{"compound": "PbSrTi2O6", "space_group": "P4/mmm, No. 123", "system": "at a pressure of 10 GPa", "method": "revPBE", "hole effective mass (harmonic mean over directions) [mₑ]": 0.500}
{"compound": "trigonal tellurium", "system": "+2% biaxial strain in (0001), no Poisson relaxation", "method": "DFT (PBE)", "average nearest-neighbour interatomic distance [Å]": 2.879, "shortest Te–neighbor distance in the first coordination shell [Å]": 2.879, "longest Te–neighbour distance in the first coordination sphere [Å]": 3.585}
{"compound": "NiMn", "space_group": "P4/mmm, No. 123", "system": "under uniaxial strain of +0.75% in the [001] direction", "method": "DFT (PBEsol)", "remark": "doubtful", "electronic density of states near the Fermi level (within about 0.4 eV) [states/eV per atom]": 0.949}
{"compound": "VSnSe4", "space_group": "P-3m1, No. 164", "system": "under uniaxial strain of +1.5% in the [11-20] direction", "method": "LDA (VWN)", "electronic density of states near the Fermi level (within about 0.2 eV) [states/eV per atom]": 0.471, "spin polarization P close to the Fermi level [%]": 65.08, "maximum local spin moment [μB]": 1.196}
{"compound": "PbBi2SnO6", "space_group": "R3, No. 146", "system": "(10-10)-plane biaxial strain: +1%", "method": "DFT-LDA", "c [Å]": 14.81, "density [g/cm³]": 9.182, "average nearest-neighbour interatomic distance [Å]": 2.161, "shortest Sn–neighbor distance in the first coordination shell [Å]": 2.057, "longest Sn–neighbour distance in the first coordination sphere [Å]": 2.136, "strain along the (10-10) plane normal [%]": -1.288}
{"compound": "gallium phosphide", "space_group": "P63/mmc, No. 194", "method": "r2SCAN meta-GGA", "remark": "doubtful: it includes the strain energy of another functional's geometry", "total energy per atom referenced to the zinc-blende (B3) structure [meV per atom]": 504.3}
{"compound": "palladium disulfide", "space_group": "Pbca, No. 61", "system": "(001)-plane biaxial strain: -1.6%", "method": "vdW-DF-C09", "volume [A^3/atom]": 18, "experimental value": "unstrained PdS2 (Pbca): volume = 18.99 Å³/atom (diffraction)"}
{"compound": "In3NPAs", "space_group": "P3m1, No. 156", "system": "(0001)-plane biaxial strain: +3%", "method": "DFT (PBE)", "lattice constant a [Å]": 4.165, "c [Å]": 9.887, "density [g/cm³]": 5.191, "average nearest-neighbour interatomic distance [Å]": 2.429, "shortest In–neighbor distance in the first coordination shell [Å]": 2.188, "longest In–neighbour distance in the first coordination sphere [Å]": 2.677}
{"compound": "In2GaAlS5O", "space_group": "Cm, No. 8", "system": "under uniaxial strain of -1.2% in the [010] direction", "method": "HSE06@PBE", "theoretical smallest direct gap [eV]": 1.431}
{"compound": "Sn2LaTaO6", "space_group": "C2/m, No. 12", "method": "revPBE", "electron effective mass [mₑ]": 0.42}
{"compound": "CuCo4Ni3", "space_group": "P-4m2, No. 115", "method": "MACE-MPA-0 (machine-learned potential)", "lowest Γ-point phonon frequency excluding acoustic modes (imaginary reported as negative) [1/cm]": 144.4}
{"compound": "MoCo", "space_group": "R-3m, No. 166", "system": "(0001)-plane biaxial strain: +1.5%", "method": "DFT (PBE)", "lattice constant a [Å]": 2.714, "c [Å]": 12.88, "density [g/cm³]": 9.396, "average nearest-neighbour interatomic distance [Å]": 2.657, "shortest Mo–neighbor distance in the first coordination shell [Å]": 2.657, "longest Mo–neighbour distance in the first coordination sphere [Å]": 2.714}
{"compound": "IrRhPt6", "space_group": "P-6m2, No. 187", "system": "(0001)-plane biaxial strain: -2.4%", "method": "r²SCAN+D3(BJ)+SOC", "electronic density of states near the Fermi level (within about 0.2 eV) [states/eV per atom]": 1.359}
{"compound": "PbGe15", "space_group": "P3m1, No. 156", "method": "GFN1-xTB (tight binding)", "remark": "without LO-TO splitting", "highest optical phonon frequency at Γ [1/cm]": 234}
{"compound": "Zn2Ta2VO8", "space_group": "C2/c", "method": "PBE+U", "volume [A^3/atom]": 12}
{"compound": "rutile-type zirconia", "space_group": "P42/mnm, No. 136", "method": "WC", "volume [A^3/atom]": 13, "experimental value": "ZrO2 (P21/c): volume = 11.70 Å³/atom (diffraction)"}